Simulation summary

Mo2Ni (Fm-3m) by GGA-PBE -> volume per atom 16 Å³ per atom
HgZnS2 (mercury zinc sulfide) (P3m1, no. 156), -1% [11-20] uniaxial strain by GGA-PBE -> volume per atom 23 Å³ per atom
NbMoSeSTe2 (P3m1, no. 156) by rev-vdW-DF2 -> volume per atom 23 Å³ per atom
GaAlNAs (P3m1) by PET-OMat-S (machine-learned potential) -> volume per atom 17 Å³ per atom
LiVF3 (lithium vanadium fluoride) (R-3, no. 148) by GGA-PBEsol -> volume per atom 10 Å³ per atom
Cd2HgZnS4 (cadmium mercury zinc sulfide) (P3m1, no. 156), (0001) in-plane biaxial strain of +1.6% by Stillinger-Weber (force field) -> volume per atom 24 Å³ per atom
NiCuAl2 (P4/mmm) by GGA-PBE -> volume per atom 13 Å³ per atom
In2CO (P4/mmm), +2% biaxial strain in the (001) plane by MACE-MPA-0 (machine-learned potential) -> volume per atom 14 Å³ per atom
tungsten monocarbide (Fm-3m, no. 225) by SevenNet-0 (machine-learned potential) -> volume per atom 11 Å³ per atom; vs observed: WC (P-6m2): volume 10.32 Å³/atom (diffraction)
beta-bismuth(I) iodide, +1.5% [100] uniaxial strain by r2SCAN+D3(BJ) -> volume per atom 41 Å³ per atom; vs observed: unstrained BiI (C2/m): volume 39.78 Å³/atom (diffraction)
Ba3Ti2SnO9 (barium titanium tin oxide) (Pmm2, no. 25) by rigid-ion Morse (force field) (remark: doubtful) -> volume per atom 13 Å³ per atom
InGaSe2 (indium gallium selenide) (P-3m1, no. 164), (0001) in-plane biaxial strain of +1.2% by PET-OMAD-S+D3(BJ) (machine-learned potential) -> volume per atom 26 Å³ per atom
Y2CdS4 thiospinel by LDA -> volume per atom 24 Å³ per atom
FeF3 (Pm-3m), -0.8% biaxial strain in the (001) plane by r²SCAN -> volume per atom 14 Å³ per atom; vs observed: unstrained FeF3 (R-3c): volume 12.98 Å³/atom (diffraction)
Ti2CN (P4/mmm, no. 123) by GGA-PBEsol -> volume per atom 10 Å³ per atom
RbSrVO3 (rubidium strontium vanadium oxide) (Cmce, no. 64) by PBE+U -> volume per atom 18 Å³ per atom
silver aluminium oxide (R3m, no. 160), P = 4.5 GPa by GGA-PBE -> volume per atom 11 Å³ per atom; vs observed: AgAlO2 (P63/mmc) at ambient pressure: volume 11.09 Å³/atom (diffraction)
HgZn3S3Se (P3m1, no. 156), +3% [1-100] uniaxial strain by MACE-MPA-0 (machine-learned potential) -> volume per atom 23 Å³ per atom
In2Ga2PSbAs2 (C2, no. 5), P = 4 GPa by GGA-PBE -> volume per atom 25 Å³ per atom
bismuth indate (R-3, no. 148) by GGA-PBEsol -> volume per atom 14 Å³ per atom; vs observed: BiInO3 (Pna21): volume 13.99 Å³/atom (diffraction)
NaLiNb2O6 (sodium lithium niobium oxide) (R3, no. 146), (0001) in-plane biaxial strain of -1% by CHGNet 0.3.0 (machine-learned potential) -> volume per atom 12 Å³ per atom
TaNb5Sb6 (tantalum niobium antimonide) (Cm, no. 8) by LDA -> volume per atom 20 Å³ per atom
SrTi2SnO6 (strontium titanium tin oxide) (P4/mmm, no. 123) by MACE-MPA-0+D3(BJ) (machine-learned potential) -> volume per atom 12 Å³ per atom
NdZnSbO (P4/nmm), +0.75% biaxial strain in the (001) plane by MACE-MPA-0 (machine-learned potential) -> volume per atom 21 Å³ per atom